DFT results

| Compound | Symmetry | System | Method | Average volume per atom [Å³/atom] | measured |
|---|---|---|---|---|---|
| Zr3Ni4Ge2Si2 | Immm | +3% biaxial strain in the (010) plane | HISS | 14.9 | - |
| Rh8Cu | I4/mmm | at 12 GPa | vdW-DF2 | 14.4 | - |
| BaMgAg2Ta2O8 | P-3 | - | DFT-PBEsol | 14.4 | - |
| Ga2F3 | C2/m | at 16 GPa | DFT-PBEsol | 11.4 | - |
| Ba2PdO3 | Immm | - | MACE-MPA-0 (machine-learned potential) | 18.2 | volume 17.39 Å³/atom (diffraction) |
| TaCuGa2 | P4/mmm | - | AM05 | 14.3 | - |
| Ta4Mo3 | C2/m | - | DFT-r2SCAN | 16.9 | - |
| Zr2NbRh2 | Immm | - | DFT-r2SCAN | 18.9 | - |